Simulation summary

Crystal; Space group; Case; experiment; Method; Remark; Result
cubic AgCu₇; Fm3̄m; -; -; r2SCAN; -; N(E) within ~0.2 eV of EF 0.304 states/eV per atom
hexagonal WTiS₂Se₂; P6̄m2; -1.2% isotropic strain within the (0001) plane; -; r2SCAN+rVV10; doubtful: the average over energy may be far from the value at the Fermi level itself, and can even change the other way; N(E) within ~0.2 eV of EF 0.376 states/eV per atom
tetragonal Hf₂PdAs₄; P4̄m2; -; -; r2SCAN; -; N(E) within ~0.2 eV of EF 0.342 states/eV per atom
SrPdMnGe2; I-4m2; -; -; PBEsol; -; "N(E) within ~0.2 eV of EF 0.508 states/eV per atom; DOS spin polarization near EF 18.79 %; largest on-site spin moment 3.144 Bohr magnetons; magnetocrystalline anisotropy energy E_MCA (positive favors an easy axis) 0.022 meV atom⁻¹; MAE density (easy axis if positive) 0.184 MJ/m³; orbital part of the moment on the most strongly magnetic element 0.006 Bohr magnetons"
hexagonal Nb₆CuAsP; P6̄; (0001) biaxial strain, ε∥ = +2.4%, ε⊥ = 0; -; PBEsol; -; "N(E) within ~0.2 eV of EF 0.923 states/eV per atom; energy difference ΔE with respect to the unstrained lattice 22.21 meV atom⁻¹; mean biaxial stress (tension positive) 8.665 GPa"
cubic ScNi₂; Fd3̄m; -; -; r2SCAN; -; "N(E) within ~0.2 eV of EF 0.685 states/eV per atom; Voigt–Reuss–Hill shear modulus 67.88 GPa; VRH-averaged elastic modulus E 177.8 GPa; C11 222.1 GPa; C12 122.8 GPa; C44 83.74 GPa"
orthorhombic CrFeIr₂; Pmmm; +3% isotropic strain within the (001) plane; -; r2SCAN; -; "N(E) within ~0.2 eV of EF 0.868 states/eV per atom; Fermi-surface average of vF 3.590 10⁵ m/s; DOS spin polarization near EF 1.07 %; largest on-site spin moment 3.320 Bohr magnetons"
beta-molybdenum digermanide; -; uniaxial [100] strain of +3%; -; r2SCAN; -; "N(E) within ~0.2 eV of EF 0.170 states/eV per atom; Fermi-surface average of vF 3.862 10⁵ m/s; energy difference ΔE with respect to the unstrained lattice 11.82 meV atom⁻¹; uniaxial stress σ (positive in tension) 8.383 GPa"
monoclinic Ni₃Fe₂Co; Cm; -; -; PBEsol; -; "N(E) within ~0.2 eV of EF 0.972 states/eV per atom; DOS spin polarization near EF -66.02 %; largest on-site spin moment 2.570 Bohr magnetons"
Mg3PdGa2Al3; P-62m; -; -; r2SCAN; doubtful; N(E) within ~0.2 eV of EF 0.340 states/eV per atom
rhombohedral Mn₂Co₄AlSi; R3̄m; -; -; PBEsol; -; "N(E) within ~0.2 eV of EF 0.363 states/eV per atom; DOS spin polarization near EF 98.65 %; Voigt–Reuss–Hill shear modulus 118.2 GPa; VRH-averaged elastic modulus E 302.8 GPa; C11 420.7 GPa; C12 151.7 GPa"
tetragonal Y₄AuZn; P4/mmm; -; -; PBEsol; -; "N(E) within ~0.2 eV of EF 1.520 states/eV per atom; Voigt–Reuss–Hill shear modulus 26.91 GPa; VRH-averaged elastic modulus E 69.55 GPa; C11 84.76 GPa; C12 44.13 GPa; C13 43.20 GPa"
monoclinic NbMoW₅; Cm; (001) biaxial strain, ε∥ = +3%, ε⊥ = 0; -; r2SCAN; -; "N(E) within ~0.2 eV of EF 0.391 states/eV per atom; energy difference ΔE with respect to the unstrained lattice 55.07 meV atom⁻¹; mean biaxial stress (tension positive) 17.32 GPa"
tetragonal TiMnTe₈; P422; -; -; PBEsol; -; "N(E) within ~0.2 eV of EF 0.488 states/eV per atom; largest on-site spin moment 2.651 Bohr magnetons"
monoclinic Sc₂CoSnGe; C2/m; -; -; HSE06; -; N(E) within ~0.2 eV of EF 0.350 states/eV per atom
rhombohedral TaNbW₂C₃; R3m; -; -; BLYP; -; N(E) within ~0.2 eV of EF 0.441 states/eV per atom
PbSrCrSnO6; F-43m; on the lattice of BaSrCrSnO6; -; PBEsol; doubtful: the average over energy may be far from the value at the Fermi level itself, and can even change the other way; N(E) within ~0.2 eV of EF 0.436 states/eV per atom
monoclinic Ti₃Te₄; C2/m; -; -; PBEsol; -; N(E) within ~0.2 eV of EF 0.823 states/eV per atom
tetragonal UAsTe; P4/nmm; +3% isotropic strain within the (001) plane; unstrained UAsTe (I4/mmm): ordered moment 1.59 μB (for U, at liquid helium temperature, by neutron diffraction); r2SCAN; -; "N(E) within ~0.2 eV of EF 1.159 states/eV per atom; DOS spin polarization near EF 84.17 %; largest on-site spin moment 2.441 Bohr magnetons; energy difference ΔE with respect to the unstrained lattice 17.53 meV atom⁻¹; mean biaxial stress (tension positive) 3.453 GPa"
hexagonal HfPdP; P6̄2m; -; -; PBEsol; -; N(E) within ~0.2 eV of EF 0.552 states/eV per atom
monoclinic ordered Hf₀.₂₅Zr₀.₇₅N; C2/m; uniaxial [100] strain of +0.75%; -; PBEsol; -; "N(E) within ~0.2 eV of EF 0.312 states/eV per atom; energy difference ΔE with respect to the unstrained lattice 0.663 meV atom⁻¹; uniaxial stress σ (positive in tension) 2.567 GPa"
BaTiP2; R-3m; -; -; r2SCAN; -; "N(E) within ~0.2 eV of EF 0.219 states/eV per atom; Fermi-surface average of vF 4.899 10⁵ m/s; Voigt–Reuss–Hill shear modulus 41.53 GPa; VRH-averaged elastic modulus E 105.0 GPa; C11 117.6 GPa; C12 37.90 GPa"
trigonal W₂VSe₄Te₂; P3m1; (0001) biaxial strain, ε∥ = -3%, ε⊥ = 0; -; HSE06+D3(BJ); -; "N(E) within ~0.2 eV of EF 0.106 states/eV per atom; DOS spin polarization near EF -66.85 %; largest on-site spin moment 1.375 Bohr magnetons"
MnB4; Immm; +1.5% biaxial strain in the (001) plane, other dimensions held; -; PBEsol; -; "N(E) within ~0.2 eV of EF 0.155 states/eV per atom; DOS spin polarization near EF -16.14 %; largest on-site spin moment 0.569 Bohr magnetons; energy difference ΔE with respect to the unstrained lattice 5.824 meV atom⁻¹; mean biaxial stress (tension positive) 9.640 GPa"
orthorhombic MgTiCuGa; Pmmm; -; -; HSE06; -; "N(E) within ~0.2 eV of EF 0.315 states/eV per atom; Fermi-surface average of vF 6.968 10⁵ m/s"
tetragonal Hf₃NbCu₄; P4/mmm; -; -; r2SCAN; -; "N(E) within ~0.2 eV of EF 0.746 states/eV per atom; DOS spin polarization near EF 19.14 %"
monoclinic SrP; C2/m; -; -; HSE06; doubtful: the average over energy may be far from the value at the Fermi level itself, and can even change the other way; N(E) within ~0.2 eV of EF 0.331 states/eV per atom
tetragonal PdAuIn; I4mm; -2.25% strain along [001], no Poisson relaxation; -; r2SCAN; -; "N(E) within ~0.2 eV of EF 0.330 states/eV per atom; Fermi-surface average of vF 11.22 10⁵ m/s; energy difference ΔE with respect to the unstrained lattice 5.720 meV atom⁻¹; uniaxial stress σ (positive in tension) -4.696 GPa"
Ta5WMn4; P4/mmm; -; -; HSE06; -; N(E) within ~0.2 eV of EF 0.348 states/eV per atom
tetragonal SrAg₂Si₂; I4/mmm; (001) biaxial strain, ε∥ = +2%, ε⊥ = 0; -; LDA; -; N(E) within ~0.2 eV of EF 0.319 states/eV per atom
Ti; P6/mmm; +3.6% shear strain between [11-20] and [1-100]; -; HSEsol; -; "N(E) within ~0.2 eV of EF 0.479 states/eV per atom; Fermi-surface average of vF 2.444 10⁵ m/s; energy difference ΔE with respect to the unstrained lattice 4.524 meV atom⁻¹; shear stress τ 2.588 GPa"
trigonal Rh₄NiCu₅; P3m1; +1% isotropic strain within the (0001) plane; -; PBEsol; doubtful; N(E) within ~0.2 eV of EF 1.085 states/eV per atom